Calculated properties

Ir by SCAN -> atomic volume 13.6 Å3/atom; vs experimental value: volume 14.15 Å³/atom (diffraction)
TlAgLu$_{2}$ in Fm$\bar{3}$m, cubic, at 6 GPa by DFT (PBEsol) -> atomic volume 21.6 Å3/atom
NiNaKF$_{4}$ in Fmm2, orthorhombic, at 2.5 GPa by DFT (PBE) -> atomic volume 13.9 Å3/atom
Ni$_{2}$NF in P$\bar{4}$m2, tetragonal by DFT (PBEsol) -> atomic volume 10.0 Å3/atom
In$_{3}$NPAs in P3m1, trigonal, -0.75% uniaxial strain along [0001] by PBE+D3(BJ) -> atomic volume 23.2 Å3/atom
Ni$_{6}$Pd$_{3}$Fe$_{2}$Mn in Pmm2, orthorhombic, +0.8% biaxial strain in the (001) plane by DFT (PBEsol) -> atomic volume 12.0 Å3/atom
Zr$_{3}$La$_{4}$O$_{12}$ in R$\bar{3}$, rhombohedral, +1.6% biaxial strain in the (10-10) plane by DFT (PBE) -> atomic volume 14.3 Å3/atom
Cd$_{7}$HgS$_{6}$Te$_{2}$ in P3m1, trigonal, +2% biaxial strain in the (0001) plane by DFT (PBEsol) -> atomic volume 27.7 Å3/atom
Mn$_{2}$CaO$_{4}$ in I4$_{1}$/a, tetragonal by DFT (PBEsol) (remark: not the ground state) -> atomic volume 11.5 Å3/atom; vs experimental value: Mn2CaO4 (Pbcm): volume 10.91 Å³/atom (300 K, diffraction)
GaIn$_{3}$N$_{4}$ in C2/m, monoclinic, -1.6% biaxial strain in the (001) plane by DFT (PBEsol) -> atomic volume 11.6 Å3/atom
In$_{3}$Sc$_{4}$YN$_{8}$ in Pm, monoclinic, -1% biaxial strain in the (001) plane by MACE-MPA-0 (machine-learned potential) -> atomic volume 12.2 Å3/atom
FeCaSi$_{2}$O$_{6}$ in C2/c, monoclinic, -1% biaxial strain in the (100) plane by PET-OMat-S (machine-learned potential) -> atomic volume 11.6 Å3/atom; vs experimental value: unstrained FeCaSi2O6 (C2/c): volume 11.27 Å³/atom (297 K, diffraction)